First-principles data

| formula | symmetry | system | theory | remark | result | measured |
|---|---|---|---|---|---|---|
| chalcopyrite CuAlSe2 | I-42d | +1% uniaxial strain along [001] | hybrid DFT (HSE06) | - | electron effective mass m* 0.16 m_0 | - |
| C2 N2 Nb3 Ti1 | P3m1 | - | DFT (PBEsol) | - | enthalpy of formation -1.06 eV per atom | - |
| rhombohedral BiAlO3 | R3c | - | MS2 | - | harmonic average of the effective mass of holes over crystal directions 2.102 m_0 | - |
| Ge1 O1 Sr3 | Pnma | +1.2% strain applied along the [010] axis | GW (G0W0@r²SCAN) | doubtful: the k-mesh, or the interpolation on it, may be too coarse | theoretical energy band gap 0.87 eV | - |
| Bi8 Co1 Rh2 Zn1 | I4/mmm | - | HSE03 | - | density of states within about 0.4 eV of the Fermi energy 0.381 states/eV per atom | - |
| Al3 Co1 Y3 Zn2 | P-62m | - | SevenNet-l3i5 (machine-learned potential) | - | enthalpy of formation -0.52 eV per atom | - |
| Ca2 Lu1 O6 Ru1 | C2/m | - | vdW-DF-C09 | - | magnetic moment 0.27 μ_B/atom | - |
| AuCu5 | Pmmn | - | DFT (PBEsol) | - | cell volume per atom 12.4 A^3/atom | - |
| O8 Si3 Sn1 | Immm | ε = -2.25% along [100], all other strain components zero | DFT (PBEsol) | - | electron effective mass m* 0.37 m_0 | - |
| Ca4 Hf3 O10 | I4/mmm | - | DFT (PBEsol) | - | cell volume per atom 13.6 A^3/atom | - |
| Au1 Mg1 Zr1 | P-62m | - | MS0 | doubtful: it relaxed to a cell whose proportions differ from the given one's by over 8% | cell volume per atom 19.6 A^3/atom | - |
| Mo8 Nb1 W2 | C2/m | biaxial ε∥ = +2.4%, (001) plane | rev-vdW-DF2 | - | density of states within about 0.4 eV of the Fermi energy 0.603 states/eV per atom | - |
| Cu2 Fe3 Ni3 | Cmmm | - | hybrid DFT (HSE06) | - | density of states within about 0.2 eV of the Fermi energy 0.291 states/eV per atom; spin polarization around the Fermi energy -29.11 %; maximum site-projected spin moment 3.322 Bohr magnetons | - |
| C15H15N3O2 | P-1 | at 3 GPa | HSE06+D3(BJ) | - | theoretical energy band gap 1.75 eV | - |
| As2 Ca1 Mg2 O8 | R-3 | - | SevenNet-0 (machine-learned potential) | - | bulk modulus 64 GPa | - |
| I4 In3 Rb1 | Cmmm | - | hybrid DFT (HSE06) | - | crystal density 4.267 g cm⁻³; average nearest-neighbor distance 3.543 Å; length of lattice vector a 10.12 Å; b-axis length 14.29 Å; lattice parameter c 5.049 Å; mean distance between the indium site and the 6 closest atoms 3.553 Å | - |
| Al3 Ga1 N2 P2 | P3m1 | biaxial ε∥ = +1.5%, (11-20) plane | DFT (PBEsol) | - | cell volume per atom 15.5 A^3/atom | - |
| C18H10Cl2O2S2 | P-1 | +1.5% uniaxial strain along [100], other dimensions held | rVV10 | - | theoretical Eg^dir 1.258 eV | unstrained C18H10Cl2O2S2 (P-1): optical gap = 2.08 eV (295 K, optical spectroscopy) |
| Sr3WS6 | C2/m | - | DFT (r2SCAN) | doubtful | harmonic average of the effective mass of holes over crystal directions 0.524 m_0 | - |
| Ge4 Si7 Sn1 | P3m1 | - | DFT (r2SCAN) | doubtful: the gap is so narrow that the bands may be crossed or inverted | theoretical Eg^dir 0.343 eV | - |
| Ta1 W5 Zr4 | P4/mmm | with the lattice vectors of TaNb4W5 | PET-MAD-S 1.6 (machine-learned potential) | - | Hill shear modulus 21.44 GPa; isotropic Young's modulus in the Voigt–Reuss–Hill (VRH) scheme 61.79 GPa; elastic modulus C11 190.1 GPa; elastic modulus C12 170.7 GPa; elastic modulus C13 170.0 GPa; elastic modulus C33 172.6 GPa | - |
| Bi2 Ru1 | C2/m | - | DFT-LDA | - | enthalpy of formation 0.13 eV per atom | - |
| monoclinic ferrocene (C10H10Fe) | - | external pressure of 4 GPa | r²SCAN+D3(BJ) | - | length of lattice vector a 5.298 Å; b-axis length 7.617 Å; lattice parameter c 9.201 Å; crystal density 1.990 g cm⁻³; average nearest-neighbor distance 1.120 Å; shortest center-to-vertex distance in the Fe coordination polyhedron 2.015 Å | - |
| Al1 O3 Ti1 | R-3 | biaxial ε∥ = +0.5%, (0001) plane | hybrid DFT (HSE06) | - | maximum site-projected spin moment 0.861 Bohr magnetons | - |